CoBr2, free-standing 2D crystal; DFT (PBE); highest spin moment of any atom 2.393 μB
Rb2Ca2AsSb [P4mm, #99]; DFT (PBEsol); incompressibility 20 GPa
CdZnSeS [Pmm2, #25], -2% (001) biaxial strain; DFT (PBE) (remark: without LO-TO splitting); highest optical phonon frequency at Γ 264 cm-1
WSeTe, free-standing 2D crystal, biaxially strained in plane by -2%; CHGNet 0.3.0 (machine-learned potential) (remark: without LO-TO splitting); highest optical phonon frequency at Γ 232 cm-1
anatase-type SnO2 [I41/amd, #141], -1% axial strain in the [110] direction; PET-OMat-S (machine-learned potential); volume per atom 14.2 Å³ per atom; vs experiment: unstrained SnO2 (P42/mnm): volume 11.97 Å³/atom (diffraction)
MnBi [P63/mmc, #194], -1.2% (0001) biaxial strain; AM05; density of electronic states g(E) within roughly 0.2 eV on either side of the Fermi level 0.501 states/eV per atom; mean magnitude of the group velocity on the Fermi surface 5.334 10⁵ m/s; spin polarization near the Fermi level -0.33 %; highest spin moment of any atom 3.381 μB; half-trace of the in-plane stress tensor (compression negative) -1.357 GPa; vs experiment: unstrained MnBi (NiAs type, P63/mmc): ordered moment 3.95 μB (for Mn, neutron diffraction)
ZnGeN2 [R3m, #160], sheared by +1.5% between the [11-20] and [1-100] axes; DFT (PBE); E_strain 0.625 meV atom⁻¹; shear stress 1.149 GPa
LuInTa2O8 [P2], +3% biaxial strain in the (001) plane, other dimensions held; HSE06@PBE; calculated band gap E_g 5.17 eV
InBN2 [P3m1, #156]; DFT (PBEsol); conduction-band effective mass 0.18 m₀
MgCdGe2O4 [Pm]; DFT (PBE); density ρ 3.969 g/cm^3; nearest-neighbor distance averaged over all atoms 1.953 Å; cell parameter a 5.751 Å; cell length b 3.305 Å; c-axis lattice parameter 7.774 Å; cell angle beta (conventional cell) 101.6 degrees
Zr3Si5C8 [P3m1, #156], +2% axial strain in the [0001] direction; DFT (PBE); average transverse strain -0.400 %
ordered W0.5Mo0.5Te2, free-standing 2D crystal; HSE06@PBE; ionisation energy 4.87 eV
NbSiC2 [P3m1, #156]; MACE-MPA-0 (machine-learned potential) (remark: without LO-TO splitting); highest optical phonon frequency at Γ 528 cm-1
SrTlV2F11 [I4/m]; r2SCAN meta-GGA; highest spin moment of any atom 1.040 μB
Ni2B [I4/mcm], +1% biaxial strain in the (100) plane; PET-OMAD-S (machine-learned potential); E_strain 1.966 meV atom⁻¹; half-trace of the in-plane stress tensor (compression negative) 3.729 GPa
α-LiAlO2 [R-3m, #166], -0.5% axial strain in the [0001] direction; DFT (PBE); calculated E_g (direct) 6.345 eV